Relaxed structures from a DFT study of interstitial Fe in BeO (P63mc)

They can include metastable forms and reference structures, such as a clean host or a free molecule. Learned potentials proposed many of the starting structures, and made any amorphous part.

A periodic cell (Be52FeO52, charge -2, net moment 2 μB), relaxed in HSE06:
105
Lattice="6.7271 6.991 0 -2.6908 9.3213 0 4.0363 2.3303 8.741" pbc="T T T"
Be 1.37 8.55 0.014
Be 4.02 8.586 0.002
Be 0.002 10.898 0.005
Be 2.692 10.901 0.014
Be 4.055 13.204 0.016
Be 2.662 6.237 0.05
O 4.662 6.604 1.326
O -1.022 8.704 1.528
Fe 3.844 15.726 1.503
O 1.335 3.908 1.637
O 4.037 3.898 1.609
O -0.071 6.222 1.646
O 2.405 6.327 1.593
O 1.381 8.608 1.648
O 6.735 8.6 1.634
O 3.957 8.737 1.643
O 5.41 10.861 1.648
O 2.661 10.916 1.659
O 0.023 10.963 1.655
O 4.083 13.008 1.665
Be 2.673 7.773 2.145
Be 2.701 3.182 2.166
Be 1.299 5.469 2.17
Be 0.058 7.783 2.161
Be 5.201 7.855 2.175
Be -1.279 10.13 2.196
Be 1.343 10.131 2.174
Be 6.742 10.106 2.173
Be 4.013 10.186 2.197
Be 2.662 12.445 2.187
Be 5.415 12.375 2.198
Be 4.532 5.351 2.25
Be 3.826 14.255 2.63
O 2.699 3.12 3.83
O 1.326 5.44 3.838
O 0.048 7.759 3.827
O 2.7 7.781 3.826
O 5.352 7.811 3.822
O 8.097 7.76 3.846
O 1.352 10.107 3.836
O 6.743 10.087 3.826
O 3.983 5.438 3.863
Be 5.484 6.139 3.929
O 4.039 10.117 3.854
O 2.704 12.41 3.877
O 5.414 12.373 3.867
O 4.207 14.586 4.116
Be 1.349 3.897 4.346
Be 2.693 6.222 4.337
Be 6.721 8.527 4.339
Be 4.046 3.916 4.367
Be 1.368 8.543 4.354
Be 4.03 8.54 4.374
Be 5.407 10.845 4.379
Be 0.012 10.889 4.364
Be 2.691 10.868 4.384
Be 6.736 13.201 4.375
Be 5.449 15.508 4.398
Be 4.088 13.088 4.52
O 4.054 3.893 6
O 2.689 6.221 6.014
O 1.357 8.536 6.002
O 4.035 8.542 6.013
O 6.727 8.549 5.983
O 9.428 8.561 6.005
O 2.699 10.865 6.023
O 5.4 10.863 6.021
O 8.067 10.892 5.984
O 6.728 13.209 6.029
O 5.427 15.539 6.036
O 5.402 6.211 6.076
O 4.056 13.141 6.108
Be 2.697 3.148 6.498
Be 4.072 5.463 6.526
Be 5.39 7.734 6.535
Be 2.7 7.763 6.55
Be 8.061 7.763 6.514
Be 1.353 10.084 6.548
Be 4.057 10.081 6.542
Be 6.743 10.089 6.545
Be 8.083 12.442 6.547
Be 4.032 14.768 6.537
Be 2.684 12.423 6.565
Be 5.405 12.409 6.596
Be 6.744 14.766 6.568
O 8.011 7.745 8.106
O 9.393 10.201 8.091
O 4.036 5.444 8.198
O 6.736 5.438 8.205
O 2.702 7.76 8.193
O 5.363 7.772 8.182
O 4.086 10.087 8.165
O 6.74 10.126 8.177
O 5.396 12.435 8.225
O 2.697 12.452 8.175
O 8.065 12.467 8.193
O 6.736 14.768 8.206
O 8.12 17.039 8.152
Be 9.224 8.672 8.632
Be 4.025 3.886 8.722
Be 5.383 6.23 8.715
Be 4.041 8.541 8.738
Be 2.772 10.89 8.683
Be 9.429 13.206 8.733
Be 5.377 15.561 8.718

A periodic cell (Be52FeO52, charge +3, net moment 1 μB), relaxed in HSE06 with forces of up to 0.27 eV/Å left:
105
Lattice="6.7271 6.991 0 -2.6908 9.3213 0 4.0363 2.3303 8.741" pbc="T T T"
Be 1.373 3.931 0.016
Be 0.002 6.203 0.012
Be 2.68 6.227 0.013
Be 1.365 8.548 0.019
Be 2.691 10.869 0.024
Be 5.353 10.923 0.016
Be 1.34 13.181 0.019
Be 3.999 8.568 0.053
Be 0.046 10.88 0.06
Be 4.025 13.158 0.051
Fe 6.726 6.88 0.662
O -0.005 6.223 1.65
O 6.732 8.505 1.63
O 1.349 3.886 1.661
O 4.041 3.89 1.665
O 2.706 6.218 1.65
O 1.328 8.548 1.664
O 4.032 8.551 1.68
O 0.005 10.874 1.7
O 2.688 10.872 1.681
O 5.384 10.876 1.661
O 4.031 13.201 1.687
O 5.449 6.242 1.8
O -1.417 8.574 1.814
Be 2.697 3.127 2.206
Be 4.021 5.431 2.19
Be 1.35 5.453 2.194
Be 0.01 7.747 2.192
Be 2.673 7.762 2.198
Be 1.359 10.091 2.211
Be 4.035 10.112 2.209
Be 6.732 10.177 2.212
Be 2.683 12.419 2.207
Be 5.392 12.429 2.208
Be 5.287 7.8 2.317
Be -1.26 10.129 2.332
Be 4.03 14.651 2.373
O 1.345 5.441 3.838
O 4.04 5.449 3.839
O -0.007 7.764 3.839
O 2.686 7.769 3.836
O 6.734 10.098 3.828
O 2.695 3.109 3.872
O 5.377 7.786 3.886
O 8.082 7.788 3.92
O 1.343 10.107 3.908
O 4.035 10.102 3.868
O 2.692 12.42 3.877
O 5.386 12.429 3.85
O 4.032 14.728 3.935
Be 4.041 3.912 4.345
Be 2.71 10.877 4.324
Be 1.34 3.905 4.364
Be 2.683 6.218 4.367
Be 5.377 6.216 4.407
Be 1.338 8.508 4.356
Be 4.015 8.538 4.386
Be 6.708 8.571 4.399
Be -0.003 10.897 4.368
Be 5.399 10.886 4.365
Be 4.054 13.18 4.414
Be 6.73 13.202 4.382
Be 5.388 15.507 4.401
O 4.041 3.922 6.019
O 2.68 6.225 6.021
O 5.389 6.22 6.043
O 1.333 8.516 6.013
O 4.029 8.52 6.019
O 6.695 8.56 6.025
O 5.424 10.879 6.01
O 8.081 10.888 6.029
O 6.725 13.201 6.04
O 5.372 15.501 6.033
O 4.038 13.187 6.059
O 9.4 8.55 6.157
O 2.711 10.871 6.158
Be 1.345 10.022 6.365
Be 2.698 3.208 6.458
Be 4.03 5.51 6.525
Be 7.917 7.68 6.494
Be 4.193 10.017 6.486
Be 2.684 12.511 6.463
Be 2.684 7.756 6.565
Be 5.368 7.76 6.574
Be 6.749 10.108 6.572
Be 5.401 12.423 6.578
Be 8.068 12.447 6.568
Be 4.027 14.741 6.581
Be 6.715 14.73 6.577
Be 9.299 8.475 7.88
Be 2.809 10.8 7.879
O 8.007 7.723 8.144
O 4.11 10.065 8.141
O 6.713 5.409 8.236
O 4.032 5.544 8.183
O 2.672 7.795 8.219
O 5.386 7.782 8.218
O 6.756 10.105 8.222
O 9.475 10.081 8.218
O 2.638 12.404 8.225
O 5.375 12.422 8.232
O 8.082 12.422 8.229
O 6.727 14.756 8.23
O 8.069 17.077 8.166
Be 4.039 4.125 8.655

A periodic cell (Be52FeO52, charge +5, net moment 3 μB), relaxed in DD-RSH-CAM with forces of up to 0.11 eV/Å left:
105
Lattice="6.7271 6.991 0 -2.6908 9.3213 0 4.0363 2.3303 8.741" pbc="T T T"
Be 1.349 3.896 0.005
Be -0.003 6.208 0.005
Be 2.676 6.225 0
Be 1.35 8.544 0.008
Be 3.993 8.573 0.026
Be 2.691 10.863 0.002
Be 0.048 10.896 0.08
Be 4.036 13.151 0.062
Fe 6.645 7.033 0.708
O 2.707 6.21 1.648
O 5.399 10.861 1.647
O 1.346 3.869 1.658
O 4.048 3.899 1.683
O 0.004 6.213 1.654
O 1.346 8.541 1.68
O 4.053 8.537 1.671
O 0.021 10.882 1.736
O 2.683 10.867 1.723
O 4.02 13.173 1.713
O 5.467 6.264 1.832
O 6.727 8.427 1.837
O -1.342 8.538 1.958
Be 2.671 12.41 2.094
Be 2.69 3.142 2.196
Be 1.351 5.434 2.183
Be 3.971 5.429 2.2
Be 0.125 7.676 2.242
Be 2.7 7.756 2.19
Be 1.356 10.07 2.177
Be 4.07 10.092 2.181
Be 6.731 10.185 2.205
Be 5.416 12.401 2.205
Be 5.259 7.836 2.422
Be -1.242 10.242 2.407
Be 3.946 14.576 2.392
O 1.349 5.439 3.832
O 4.043 5.446 3.847
O 2.692 7.765 3.831
O 4.057 10.087 3.842
O 6.734 10.093 3.826
O 5.404 12.415 3.843
O 2.693 3.118 3.88
O 0.001 7.746 3.852
O 5.356 7.781 3.949
O 8.095 7.774 3.948
O 4.056 14.74 3.917
O 1.349 10.1 4.018
O 2.685 12.424 4.072
Be 2.75 10.838 4.166
Be 3.988 3.942 4.286
Be 1.311 3.917 4.36
Be 2.668 6.228 4.367
Be 5.383 6.228 4.428
Be 1.35 8.435 4.364
Be 4.006 8.534 4.424
Be 6.693 8.578 4.428
Be -0.032 10.919 4.367
Be 5.409 10.875 4.376
Be 4.158 13.216 4.41
Be 6.741 13.174 4.4
Be 5.409 15.503 4.445
Be 2.728 12.435 5.846
Be 1.364 10.044 5.912
O 2.666 6.25 6.009
O 5.404 6.229 6.036
O 1.33 8.517 6.01
O 4.021 8.528 6.04
O 6.695 8.564 6.036
O 5.408 10.877 6.015
O 8.057 10.896 6.003
O 4.064 13.194 6.032
O 6.722 13.202 6.048
O 5.367 15.491 6.045
O 4.042 3.915 6.133
O 9.413 8.537 6.125
O 2.702 10.863 6.172
Be 2.618 3.168 6.395
Be 4.025 5.65 6.5
Be 7.875 7.654 6.509
Be 4.196 10.013 6.515
Be 2.669 7.782 6.584
Be 5.369 7.775 6.587
Be 6.732 10.115 6.576
Be 5.399 12.418 6.588
Be 8.058 12.453 6.567
Be 4.024 14.724 6.596
Be 6.719 14.732 6.588
Be 4.1 4.015 7.78
Be 9.336 8.438 7.782
Be 2.768 10.84 7.798
O 4.034 5.499 8.127
O 8.027 7.728 8.126
O 9.444 10.084 8.12
O 6.714 5.401 8.243
O 2.664 7.796 8.23
O 5.378 7.771 8.221
O 4.068 10.091 8.156
O 6.743 10.107 8.222
O 8.07 12.424 8.227
O 6.734 14.769 8.25
O 5.361 12.429 8.25
O 2.593 12.375 8.371
O 8.07 17.201 8.353
Be 9.407 13.211 8.739
Be 5.374 15.525 8.738

A periodic cell (Be52FeO52, charge +3, net moment 5 μB), relaxed in DD-RSH-CAM with forces of up to 0.21 eV/Å left:
105
Lattice="6.7271 6.991 0 -2.6908 9.3213 0 4.0363 2.3303 8.741" pbc="T T T"
Be -0.022 1.456 0.027
Be 2.729 6.222 0.033
Be 5.346 6.205 0.009
Be -1.38 8.547 0.011
Be 3.994 8.501 0.018
Be 1.335 8.552 0.015
Be -0.009 10.824 0.011
Be 2.64 10.856 0.011
Be 1.337 13.185 0.018
Be 0.001 6.359 0.116
Be 5.226 10.745 0.118
Be 3.889 13.263 0.054
Be 1.504 3.744 0.163
O 5.353 6.195 1.644
O -1.38 8.531 1.644
O 6.699 8.532 1.639
O -0.028 10.857 1.645
O 2.663 10.861 1.644
O 4.014 13.189 1.634
O 1.334 3.853 1.688
O 4.015 3.861 1.651
O -0.029 6.209 1.665
O 2.656 6.2 1.667
O 1.322 8.526 1.673
O 3.993 8.518 1.677
O 5.342 10.849 1.667
Be 2.689 3.069 2.22
Be 1.313 5.418 2.205
Be 4.023 5.404 2.173
Be 5.361 7.742 2.17
Be -0.05 7.773 2.197
Be 2.651 7.755 2.157
Be -1.365 10.081 2.184
Be 1.315 10.101 2.175
Be 3.984 10.084 2.2
Be 6.694 10.065 2.212
Be 2.665 12.402 2.189
Be 5.342 12.418 2.207
Be 4.008 14.752 2.186
O 2.658 3.093 3.84
O 1.297 5.412 3.824
O 4.014 5.4 3.821
O 5.373 7.745 3.82
O -0.07 7.755 3.817
O 8.048 7.752 3.828
O 1.307 10.115 3.811
O 4.012 10.097 3.824
O 6.694 10.081 3.833
O 2.67 12.403 3.827
O 5.349 12.42 3.833
O 3.987 14.742 3.834
O 2.648 7.755 4.007
Be 4.018 3.821 4.338
Be 2.654 6.087 4.285
Be 5.348 6.19 4.308
Be 6.735 8.54 4.336
Be 1.177 8.612 4.274
Be 4.101 8.585 4.28
Be 1.305 3.854 4.367
Be -0.044 10.878 4.363
Be 2.663 10.865 4.356
Be 5.363 10.881 4.367
Be 4.001 13.187 4.368
Be 6.679 13.194 4.36
Be 5.311 15.526 4.361
O 1.044 8.683 5.942
O 4.028 3.789 6.002
O 2.667 5.977 5.974
O 6.758 8.548 6.001
O 4.205 8.627 5.972
O 9.363 8.567 6.024
O 2.673 10.822 6.022
O 8.024 10.841 6.025
O 5.38 10.902 6.024
O 3.998 13.191 6.027
O 6.713 13.218 6.022
O 5.271 15.527 6.025
O 5.287 6.221 6.054
Fe 2.578 7.8 6.195
Be 4.027 5.259 6.411
Be 5.496 7.799 6.409
Be 8.056 7.759 6.553
Be 6.703 10.092 6.552
Be 9.363 10.075 6.551
Be 1.256 10.183 6.557
Be 4.069 10.171 6.56
Be 7.983 12.333 6.562
Be 2.684 12.379 6.551
Be 5.357 12.434 6.553
Be 3.991 14.724 6.561
Be 6.568 14.757 6.554
Be 4.108 6.912 7.827
O 6.734 5.394 8.218
O 4.028 5.461 8.206
O 2.805 7.668 8.175
O 5.326 7.703 8.21
O 8.041 7.747 8.217
O 4.019 10.107 8.213
O 6.691 10.061 8.22
O 9.389 10.091 8.214
O 2.661 12.411 8.204
O 5.362 12.41 8.208
O 8.022 12.388 8.215
O 6.713 14.747 8.2
O 8.046 17.069 8.2

A periodic cell (Be52FeO52, charge +2, net moment 4 μB), relaxed in DD-RSH-CAM with forces of up to 0.11 eV/Å left:
105
Lattice="6.7271 6.991 0 -2.6908 9.3213 0 4.0363 2.3303 8.741" pbc="T T T"
Be 0.004 1.56 0.012
Be 1.352 3.885 0.012
Be 0.017 6.207 0.036
Be 2.689 6.224 0.01
Be 5.355 6.233 0.045
Be -1.345 8.57 0.033
Be 1.378 8.557 0.029
Be -0.002 10.898 0.001
Be 2.698 10.886 0.023
Be 5.402 10.857 0.025
Be 1.333 13.228 0.003
Be 4.037 13.213 0.034
O 4.025 3.918 1.632
O 1.342 8.535 1.65
O 4.048 8.525 1.637
O -0.02 10.896 1.632
O 5.415 10.877 1.641
O 4.062 13.229 1.646
O 1.36 3.897 1.654
O 0 6.206 1.657
O 2.681 6.234 1.656
O 5.378 6.216 1.669
O -1.338 8.56 1.656
O 6.732 8.555 1.653
O 2.698 10.884 1.751
Be 1.258 10.07 2.12
Be 4.134 10.055 2.119
Be 2.698 3.126 2.181
Be 1.349 5.442 2.195
Be 4.018 5.465 2.193
Be -0.024 7.746 2.167
Be 2.692 7.773 2.152
Be 5.413 7.754 2.165
Be -1.355 10.113 2.188
Be 6.764 10.105 2.191
Be 5.388 12.424 2.191
Be 2.692 12.563 2.158
Be 4.05 14.783 2.195
O 2.72 3.112 3.843
O 4.003 5.509 3.849
O -0.054 7.707 3.826
O 5.432 7.718 3.824
O 8.033 7.781 3.844
O 1.1 9.968 3.766
O 4.298 9.957 3.767
O 6.799 10.104 3.848
O 5.371 12.407 3.848
O 2.692 12.756 3.771
O 4.067 14.802 3.846
O 1.35 5.451 3.851
O 2.683 7.821 3.851
Fe 2.701 10.889 4.048
Be 1.224 8.466 4.227
Be 4.151 8.459 4.232
Be 1.381 3.896 4.377
Be 4.019 3.977 4.373
Be 2.676 6.225 4.38
Be 5.398 6.203 4.372
Be 6.735 8.552 4.371
Be -0.087 10.883 4.369
Be 5.488 10.866 4.374
Be 6.714 13.176 4.375
Be 4.063 13.286 4.377
Be 5.368 15.557 4.371
Be 2.686 9.339 5.645
O 4.051 3.884 6.031
O 2.69 6.195 6.046
O 5.382 6.228 6.032
O 1.41 8.594 6.019
O 3.965 8.592 6.012
O 6.71 8.551 6.032
O 9.392 8.569 6.037
O 5.415 10.895 6.046
O 8.084 10.886 6.037
O 4.041 13.208 6.037
O 6.737 13.223 6.039
O 5.398 15.549 6.033
O 2.696 10.788 6.147
Be 2.688 3.138 6.573
Be 4.056 5.425 6.576
Be 5.436 7.741 6.587
Be 8.05 7.779 6.577
Be 6.761 10.103 6.575
Be 8.062 12.414 6.582
Be 2.698 12.49 6.592
Be 5.399 12.458 6.578
Be 6.675 14.738 6.591
Be 4.041 14.77 6.569
Be 2.694 7.603 6.689
Be 1.192 10.199 6.714
Be 4.192 10.189 6.714
O 4.046 5.437 8.211
O 6.731 5.451 8.203
O 2.696 7.761 8.236
O 5.377 7.775 8.202
O 8.066 7.784 8.213
O 6.736 10.103 8.214
O 9.426 10.104 8.215
O 2.698 12.435 8.207
O 5.394 12.442 8.234
O 8.074 12.437 8.238
O 6.737 14.767 8.218
O 4.062 10.107 8.262
O 8.05 17.102 8.259
Be 8.081 10.87 8.736

A periodic cell (Be52FeO52, charge +1, net moment 3 μB), relaxed in DD-RSH-CAM:
105
Lattice="6.7271 6.991 0 -2.6908 9.3213 0 4.0363 2.3303 8.741" pbc="T T T"
Be 0.001 1.566 0.016
Be 1.352 3.888 0.007
Be 0.017 6.21 0.043
Be 2.691 6.218 0.003
Be -1.343 8.571 0.045
Be 1.379 8.557 0.031
Be -0.004 10.902 -0.001
Be 2.698 10.884 0.03
Be 5.403 10.865 0.016
Be 1.338 13.222 0.003
Be 4.033 13.209 0.041
Be 5.353 6.233 0.051
O 1.358 3.896 1.649
O 4.031 3.907 1.634
O 2.687 6.214 1.641
O 1.349 8.531 1.638
O 4.046 8.522 1.619
O -0.029 10.905 1.617
O 5.426 10.891 1.621
O 0.006 6.211 1.665
O 5.377 6.217 1.673
O -1.342 8.56 1.67
O 6.722 8.554 1.656
O 2.698 10.883 1.713
O 4.06 13.221 1.654
Be 2.695 7.758 2.147
Be 1.259 10.081 2.123
Be 4.133 10.069 2.119
Be 2.697 3.122 2.179
Be 1.352 5.438 2.192
Be 4.026 5.452 2.194
Be -0.01 7.757 2.18
Be 5.395 7.761 2.18
Be -1.359 10.116 2.192
Be 6.757 10.106 2.189
Be 5.392 12.427 2.193
Be 2.695 12.515 2.17
Be 4.044 14.774 2.203
O 1.039 9.97 3.695
O 4.351 9.966 3.693
O 2.718 3.114 3.837
O 1.35 5.441 3.846
O 4.01 5.485 3.846
O -0.031 7.717 3.836
O 5.403 7.726 3.836
O 2.684 7.756 3.797
O 8.015 7.78 3.845
O 6.808 10.106 3.844
O 5.382 12.415 3.846
O 2.698 12.701 3.781
O 4.063 14.797 3.85
Be 1.277 8.517 4.225
Be 4.095 8.517 4.23
Fe 2.697 10.829 4.15
Be -0.078 10.874 4.349
Be 5.474 10.861 4.35
Be 1.384 3.891 4.372
Be 4.032 3.951 4.369
Be 2.681 6.222 4.362
Be 5.389 6.21 4.369
Be 6.718 8.551 4.367
Be 6.722 13.187 4.372
Be 4.058 13.267 4.373
Be 5.378 15.553 4.37
Be 2.689 9.389 5.634
O 4.05 3.882 6.034
O 2.692 6.205 6.042
O 5.38 6.228 6.03
O 6.707 8.556 6.031
O 9.398 8.565 6.039
O 5.407 10.895 6.042
O 8.084 10.887 6.034
O 4.042 13.208 6.039
O 6.74 13.226 6.036
O 5.4 15.55 6.033
O 1.408 8.594 6.054
O 3.972 8.591 6.051
O 2.693 10.825 6.269
Be 2.69 3.133 6.568
Be 4.053 5.427 6.568
Be 5.413 7.756 6.577
Be 8.052 7.78 6.568
Be 6.753 10.107 6.567
Be 8.067 12.421 6.576
Be 2.697 12.47 6.608
Be 5.399 12.457 6.574
Be 4.042 14.77 6.563
Be 6.699 14.752 6.585
Be 2.693 7.633 6.678
Be 1.21 10.203 6.734
Be 4.175 10.199 6.73
O 4.046 5.441 8.206
O 6.731 5.455 8.198
O 2.697 7.767 8.24
O 5.376 7.775 8.203
O 8.068 7.78 8.21
O 6.736 10.101 8.207
O 9.428 10.102 8.213
O 2.693 12.447 8.232
O 5.393 12.442 8.228
O 8.077 12.437 8.226
O 6.736 14.767 8.219
O 4.068 10.105 8.284
O 8.042 17.101 8.287
Be 8.082 10.871 8.732

A periodic cell (Be52FeO52, net moment 2 μB), relaxed in DD-RSH-CAM:
105
Lattice="6.7271 6.991 0 -2.6908 9.3213 0 4.0363 2.3303 8.741" pbc="T T T"
Be 0 1.564 0.02
Be 1.353 3.885 0.004
Be -1.341 8.57 0.048
Be 1.381 8.56 0.034
Be 2.696 10.885 0.022
Be 5.404 10.865 0.017
Be 1.341 13.217 0.002
Be 0.021 6.21 0.051
Be 5.352 6.233 0.059
Be 4.03 13.206 0.051
O 1.356 3.895 1.646
O 4.03 3.902 1.629
O 2.691 6.2 1.623
O 1.357 8.541 1.634
O 4.043 8.529 1.611
O -0.036 10.916 1.6
O 5.432 10.901 1.61
O 0.014 6.219 1.672
O 5.374 6.221 1.681
O -1.338 8.566 1.676
O 6.715 8.558 1.661
O 2.699 10.889 1.665
O 4.062 13.223 1.658
Be 2.696 7.746 2.127
Be 1.277 10.109 2.127
Be 4.113 10.097 2.123
Be 2.699 3.122 2.177
Be 1.354 5.438 2.192
Be 4.03 5.44 2.196
Be 0.005 7.773 2.196
Be 5.38 7.772 2.196
Be -1.358 10.122 2.198
Be 6.75 10.111 2.194
Be 5.395 12.434 2.195
Be 2.697 12.484 2.192
Be 4.045 14.774 2.212
O 2.684 7.686 3.739
O 0.988 10.01 3.656
O 4.396 10.01 3.654
O 2.708 3.121 3.833
O 1.353 5.433 3.843
O 4.017 5.465 3.844
O -0.002 7.742 3.844
O 5.366 7.746 3.845
O 7.989 7.788 3.849
O 6.816 10.114 3.846
O 5.401 12.437 3.844
O 2.704 12.681 3.759
O 4.062 14.799 3.854
Be 1.369 8.597 4.183
Be 4.002 8.6 4.187
Fe 2.693 10.743 4.224
Be 2.689 6.208 4.349
Be -0.085 10.882 4.338
Be 5.473 10.879 4.34
Be 1.386 3.892 4.371
Be 4.056 3.917 4.353
Be 5.379 6.224 4.365
Be 6.69 8.556 4.367
Be 4.04 13.245 4.357
Be 6.737 13.212 4.369
Be 5.39 15.557 4.366
Be 2.688 9.37 5.636
O 4.054 3.871 6.031
O 2.696 6.201 6.042
O 5.379 6.224 6.029
O 6.702 8.554 6.034
O 9.4 8.558 6.044
O 5.402 10.891 6.046
O 8.086 10.882 6.036
O 4.037 13.202 6.035
O 6.742 13.223 6.036
O 5.4 15.548 6.032
O 1.405 8.579 6.128
O 3.976 8.576 6.122
O 2.692 10.806 6.332
Be 2.696 3.124 6.564
Be 4.055 5.418 6.559
Be 5.39 7.761 6.573
Be 8.053 7.777 6.564
Be 6.747 10.105 6.563
Be 2.697 12.439 6.598
Be 8.07 12.422 6.569
Be 5.395 12.453 6.564
Be 4.041 14.766 6.553
Be 6.718 14.76 6.58
Be 2.695 7.635 6.696
Be 1.221 10.186 6.747
Be 4.162 10.183 6.74
O 4.047 5.437 8.203
O 6.731 5.454 8.191
O 5.38 7.768 8.21
O 8.069 7.779 8.208
O 6.738 10.1 8.204
O 9.427 10.101 8.214
O 5.388 12.441 8.216
O 8.08 12.435 8.215
O 2.689 12.45 8.239
O 6.732 14.766 8.22
O 2.699 7.761 8.261
O 4.077 10.104 8.304
O 8.034 17.101 8.312
Be 6.727 8.542 8.738
Be 8.082 10.874 8.732
Be 4.029 13.232 8.735

A periodic cell (Be52FeO52, charge -4), relaxed in DD-RSH-CAM with forces of up to 0.13 eV/Å left:
105
Lattice="6.7271 6.991 0 -2.6908 9.3213 0 4.0363 2.3303 8.741" pbc="T T T"
Be 0.026 6.194 0
Be 5.312 10.95 0.044
Be 4.065 13.158 0.024
Be 3.444 9.067 0.093
Be 1.491 12.451 0.116
Fe 1.684 10.317 0.811
O 2.706 6.248 1.65
O 4.008 8.59 1.646
O 1.417 3.888 1.659
O 0.03 6.216 1.663
O 5.384 6.253 1.654
O -1.342 8.579 1.669
O 6.725 8.566 1.667
Be 3.852 10.299 1.728
O 5.523 10.895 1.704
Be 2.774 12.196 1.743
O 1.376 13.192 1.652
O 4.109 13.31 1.704
O 1.293 8.542 1.813
O -0.031 10.855 1.841
Be 4.075 5.413 2.119
Be 5.336 7.829 2.126
Be 2.76 3.103 2.225
Be 1.384 5.448 2.167
Be -0.025 7.754 2.201
Be 2.702 7.821 2.201
Be -1.382 10.115 2.208
Be 6.773 10.104 2.195
Be 5.383 12.425 2.187
Be 4.026 14.801 2.186
O 2.537 10.799 2.458
Be 1.141 10.002 2.617
O 1.366 5.443 3.82
O 4.05 5.454 3.809
O 2.7 7.785 3.846
O 5.373 7.784 3.826
O 6.771 10.095 3.837
O 5.388 12.433 3.839
O 4.032 14.808 3.836
O 2.715 3.114 3.877
O -0.029 7.746 3.861
O 8.03 7.781 3.87
O 4.092 10.084 4.05
O 1.185 10.019 4.117
Be 2.732 10.912 4.074
O 2.7 12.502 4.052
Be 2.734 6.233 4.329
Be 5.375 6.241 4.347
Be 1.372 3.876 4.361
Be 4.074 3.9 4.404
Be 1.345 8.498 4.447
Be 4.053 8.585 4.387
Be 6.703 8.553 4.372
Be 5.383 10.853 4.359
Be 4.009 13.234 4.364
Be 6.716 13.192 4.35
Be 5.357 15.559 4.376
Be -0.06 10.896 4.495
O 2.747 6.243 5.936
O 4.02 3.935 6.049
O 5.39 6.244 6.003
O 1.408 8.522 6.017
O 4.062 8.527 6.044
O 6.715 8.555 6.005
O 5.424 10.863 5.973
O 8.082 10.863 5.968
O 6.736 13.207 5.966
O 4.044 13.274 5.979
O 5.377 15.576 5.98
O 9.403 8.571 6.08
O 2.69 10.89 6.141
Be 5.359 12.42 6.446
Be 8.137 12.425 6.43
Be 4.016 10.108 6.501
Be 6.744 10.11 6.522
Be 2.671 12.43 6.518
Be 4.053 14.798 6.515
Be 6.749 14.808 6.464
Be 2.701 3.133 6.642
Be 4.046 5.46 6.586
Be 2.731 7.765 6.557
Be 5.398 7.782 6.569
Be 8.079 7.806 6.631
Be 1.374 10.116 6.6
O 4.976 12.201 7.905
O 8.317 12.423 7.929
O 6.823 14.979 7.96
O 6.716 5.423 8.134
O 6.655 10.127 8.139
O 4.104 5.479 8.216
O 2.774 7.792 8.173
O 5.422 7.777 8.215
O 8.072 7.953 8.17
O 3.998 10.019 8.221
O 9.538 10.074 8.184
O 2.621 12.459 8.222
O 8.102 17.097 8.238
Be 5.306 10.827 8.509
Be 3.962 13.201 8.481
Be 3.993 3.913 8.725
Be 5.432 6.223 8.737
Be 6.789 8.591 8.722
Be 9.409 8.598 8.703
Be 2.668 10.888 8.724
Be 7.221 13.492 8.694

A periodic cell (Be52FeO52, charge +2), relaxed in DD-RSH-CAM with forces of up to 0.20 eV/Å left:
105
Lattice="6.7271 6.991 0 -2.6908 9.3213 0 4.0363 2.3303 8.741" pbc="T T T"
O 3.932 8.609 1.607
O 0.097 10.946 1.606
O 2.689 10.883 1.645
O 4.04 13.097 1.602
O 1.353 3.891 1.657
O 4.053 3.92 1.654
O -0.008 6.219 1.656
O 2.688 6.232 1.657
O 5.381 6.229 1.657
O -1.354 8.548 1.655
O 1.311 8.557 1.653
O 6.733 8.55 1.661
O 5.394 10.857 1.654
Be 4.036 14.52 2.003
Be 5.155 7.908 2.057
Be -1.125 10.241 2.052
Be 2.72 3.169 2.187
Be 1.344 5.447 2.188
Be 3.999 5.439 2.208
Be 0.022 7.749 2.206
Be 2.628 7.778 2.186
Be 1.391 10.103 2.187
Be 6.738 10.143 2.207
Be 4.015 10.152 2.186
Be 2.663 12.399 2.186
Be 5.41 12.387 2.186
Fe 6.725 6.998 2.789
O 2.696 3.118 3.835
O 1.345 5.447 3.835
O 4.026 5.444 3.85
O 0.006 7.769 3.848
O 2.685 7.781 3.832
O 5.365 7.788 3.841
O 8.088 7.786 3.843
O 1.347 10.109 3.836
O 4.03 10.11 3.833
O 6.729 10.119 3.849
O 2.689 12.436 3.834
O 5.378 12.432 3.831
O 4.033 14.755 3.859
Be 1.356 3.91 4.382
Be 4.033 3.883 4.384
Be 2.671 6.227 4.381
Be 1.354 8.557 4.383
Be 3.987 8.582 4.391
Be 0.046 10.911 4.391
Be 2.689 10.886 4.38
Be 5.369 10.892 4.381
Be 4.035 13.166 4.388
Be 6.731 13.195 4.378
Be 5.295 6.173 4.471
Be 6.727 8.657 4.467
Be 5.463 15.489 4.467
O 4.035 3.893 6.03
O 2.691 6.223 6.019
O 5.37 6.222 6.045
O 1.345 8.553 6.024
O 4.037 8.556 6.017
O 6.726 8.561 6.04
O 9.419 8.556 6.025
O 2.687 10.886 6.027
O 5.377 10.882 6.018
O 8.072 10.885 6.026
O 4.034 13.215 6.021
O 6.725 13.213 6.014
O 5.388 15.546 6.04
Be 2.686 3.123 6.549
Be 2.695 7.771 6.55
Be 1.348 10.101 6.546
Be 2.691 12.438 6.548
Be 5.387 12.433 6.547
Be 8.071 12.445 6.546
Be 4.019 5.442 6.574
Be 5.371 7.783 6.578
Be 8.076 7.783 6.57
Be 4.036 10.108 6.553
Be 6.719 10.124 6.567
Be 4.035 14.766 6.566
Be 6.736 14.754 6.563
O 4.037 5.437 8.217
O 6.733 5.46 8.198
O 2.7 7.763 8.194
O 5.38 7.778 8.214
O 8.076 7.786 8.212
O 4.026 10.106 8.207
O 6.71 10.11 8.201
O 9.408 10.113 8.219
O 2.7 12.442 8.219
O 5.388 12.434 8.191
O 8.071 12.446 8.192
O 6.721 14.76 8.195
O 8.07 17.087 8.22
Be 4.037 3.896 8.688
Be 5.384 6.227 8.739
Be 4.034 8.548 8.737
Be 6.719 8.559 8.739
Be 9.411 8.556 8.683
Be 2.696 10.881 8.678
Be 5.368 10.886 8.73
Be 8.028 10.91 8.682
Be 4.078 13.239 8.681
Be 6.726 13.212 8.725
Be 9.419 13.206 8.731
Be 8.076 15.49 8.676
Be 5.387 15.552 8.732
